Calculated properties

We ran BLYP on BaAu2 (space group Cmmm, orthorhombic) and found that its compression modulus is 45 GPa.

When Cs2InH4F (space group P4/mmm) is calculated with SevenNet-0 (machine-learned potential) (remark: without LO-TO splitting), the highest-frequency Γ mode without LO–TO splitting is 1452 cm^-1.

We ran HSE06 on Be2Zn3S5 (space group R3m, rhombohedral) (uniaxially strained by +1.2% along [0001]) and found that its mean atomic volume is 18 Å^3/atom.

When Ti2CrIr2NiAl2 (space group P-4m2, tetragonal) is calculated with LDA, the compression modulus is 225 GPa.

We ran PBEsol on BaAlGeH (space group P3m1, trigonal) (uniaxially strained by +0.5% along [0001]) and found that its lattice constant a is 4.325 Å, its unit cell dimension c is 5.115 Å, its volumetric mass density is 4.769 g cm⁻³, its mean nearest-neighbour distance is 2.148 Å, its shortest Ge nearest-neighbour distance is 2.535 Å and its longest Ge–neighbour distance in the first coordination sphere is 2.535 Å. Measurements on unstrained BaAlGeH (P3m1) find a = 4.345 Å (powder diffraction).

When C6H3I2NTe3 (space group P-1, triclinic) is calculated with SevenNet-l3i5 (machine-learned potential) (remark: doubtful: it includes the strain energy of another functional's geometry), the heat of formation is 0.2 eV/atom.

We ran SCAN on MnSi (space group Pm-3m, cubic) and found that its calculated energy band gap is 0.0 eV. Measurements on MnSi (P213) find a band gap of 0 eV (a metal, no gap).

When KAg2AsO4 (space group I222, orthorhombic) is calculated with PBEsol, the lowest zone-centre optic mode frequency (negative when imaginary) is 73.53 cm^-1.

We ran PBEsol on NiCo2 (space group Fd-3m, cubic) and found that its volumetric mass density is 8.884 g cm⁻³, its mean nearest-neighbour distance is 2.399 Å, its lattice constant a is 6.415 Å and its average nearest-neighbor distance at the 16-coordinate Ni site is 2.689 Å.

We ran r²SCAN on CsRbCd2Bi2 (space group P4mm, tetragonal) and found that its density of electronic states g(E) within roughly 0.2 eV on either side of the Fermi level is 0.090 states/eV per atom, its VRH shear modulus G is 8.38 GPa, its modulus of elasticity (Hill average) is 21.66 GPa, its elastic stiffness c11 is 36.84 GPa, its elastic stiffness c12 is 9.72 GPa and its elastic stiffness c13 is 11.16 GPa.

When Fe2Pd3Ni3 (space group Pmmm, orthorhombic) is calculated with EAM (force field), the VRH shear modulus G is 48.40 GPa, the modulus of elasticity (Hill average) is 131.3 GPa, the νH is 0.357, the polycrystalline P-wave velocity is 4.693 km/s, the transverse elastic wave velocity in the polycrystal is 2.215 km/s and the ΘD (elastic) is 317.5 K.

When Ba3Ga3Si2SbO14 (space group P321, trigonal) is calculated with GW (G0W0 from r²SCAN), the calculated energy band gap is 6.1 eV.

We ran TASK on Cu2HgSiSTe3 (space group Cm) and found that its directional harmonic mean hole mass ⟨1/mh*⟩⁻¹ is 0.242 m0.

We ran r²SCAN on K2HgCl4 (space group C2/m, monoclinic) (remark: without LO-TO splitting) and found that its highest-frequency Γ mode without LO–TO splitting is 261 cm^-1.

We ran HSE06 on LiCd2InSe4 (space group I-42m, tetragonal) (biaxially strained by +3% in the (001) plane) and found that its calculated energy band gap is 2.0 eV.

When CuInBr4 (space group C2/m) is calculated with rev-vdW-DF2 (remark: doubtful: the gap is so narrow that the bands may be inverted), the directional harmonic mean hole mass ⟨1/mh*⟩⁻¹ is 1.932 m0.